First-principles data

## indium tin iodide InSnI₃ (C2/m)
hybrid DFT (HSE06) results
calculated direct gap Eg,dir: 2.106 eV

## In3GaSe3S (Pm)
HSE06+D3(BJ) results
calculated direct gap Eg,dir: 1.398 eV
mh* (harmonic average over directions): 0.308 m₀

## CsTiSeS₂ (P1̄), (100) surface, 10.8 Å film
HSEsol+SOC results
calculated direct gap Eg,dir: 1.905 eV

## CsGeTaS₅ (P1̄), (010) surface, 13.2 Å film
HSE12 results
calculated direct gap Eg,dir: 2.398 eV

## PdTl2F6 (P-3m1), (10-11) surface, 10.4 Å film
HISS results
calculated direct gap Eg,dir: 4.315 eV

## mercury zinc sulfide Hg₂ZnS₃ (Cmc2₁), (100) surface, 18.1 Å film
hybrid DFT (HSE06) results
calculated direct gap Eg,dir: 1.699 eV

## ZnAl2Se4 (I-42m), (101) surface, 9.7 Å film
sX-LDA results
calculated direct gap Eg,dir: 2.664 eV
measured: bulk ZnAl2Se4 (I-4): band gap = 3.52 eV (13 K, optical energy gap)

## francium platinum hydride Fr₂PtH₂ (I4/mmm), (100) surface, 4.4 Å film
DFT-PBEsol results
calculated direct gap Eg,dir: 1.548 eV

## m-HfO₂, (100) surface, 10.0 Å film
hybrid DFT (HSE06) results
calculated direct gap Eg,dir: 5.296 eV
measured: bulk HfO2 (monoclinic, P21/c): smallest direct gap = 5.61 eV (powder, 300 K, diffuse reflectance)

## FrPbBi (Imm2), (010) surface, 10.8 Å film
HSE12 results
calculated direct gap Eg,dir: 1.087 eV

## Ga₃AlN₂P₂ (R3m), (112̄0) surface, 3.5 Å film
DFT-PBEsol results
calculated direct gap Eg,dir: 2.405 eV

## Pb₄SnSe₂Te₃ (C2/m), (010) surface, 8.9 Å film
HISS results
calculated direct gap Eg,dir: 1.635 eV

## InAl3PAs3 (P3m1)
HISS results
calculated direct gap Eg,dir: 2.203 eV

## gallium telluride Ga₂Te₅ (I4/m), (101) surface, 10.3 Å film
DFT (r2SCAN) results
calculated direct gap Eg,dir: 1.278 eV
measured: Ga2Te5 (I4/m): smallest direct gap = 1.36 eV (film, optical absorption corrected for scattering)

## Mg₂SeTe (R3̄m), (112̄0) surface, 12.1 Å film
PBEsol+D4 results
calculated direct gap Eg,dir: 0.882 eV

## calcium oxide CaO (P6₃/mmc), (0001) surface, 9.5 Å film
hybrid DFT (HSE06) results
calculated direct gap Eg,dir: 4.282 eV
measured: bulk CaO (NaCl type, Fm-3m): smallest direct gap = 6.88 eV (single crystal, 2 K, direct gap at X point)

## CaSiN2 (I-42d), (110) surface, 7.4 Å film
DFT-PBEsol results
calculated direct gap Eg,dir: 2.724 eV
measured: bulk CaSiN2 (orthorhombic, Pbca): optical gap = 4.16 eV (powder, diffuse reflection spectrum)

## SnSSe (F-43m)
HISS results
calculated direct gap Eg,dir: 1.834 eV

## CsTlTeSe₂ (C2/m), (010) surface, 8.1 Å film
HISS results
calculated direct gap Eg,dir: 0.671 eV

## calcium zirconium oxide CaZrO₃ (Cmcm), (010) surface, 20.7 Å film
hybrid DFT (HSE06) results
calculated direct gap Eg,dir: 2.672 eV

## mercury tin sulfide HgSnS (P2₁/m), (010) surface, 9.9 Å film
hybrid DFT (HSE06) results
calculated direct gap Eg,dir: 0.649 eV

## indium aluminum oxide InAlO₃, (100)-oriented film, about 10 Å thick (on the ordered crystal's own axes)
DFT-PBEsol results
calculated direct gap Eg,dir: 1.793 eV

## SrAs (P-6m2), (11-20) surface, 14.4 Å film
hybrid DFT (HSE06) results
calculated direct gap Eg,dir: 0.368 eV

## Si₂GeSn (Fmm2), (010) surface, 4.8 Å film, hydrogen-capped
EV93 results
calculated direct gap Eg,dir: 1.943 eV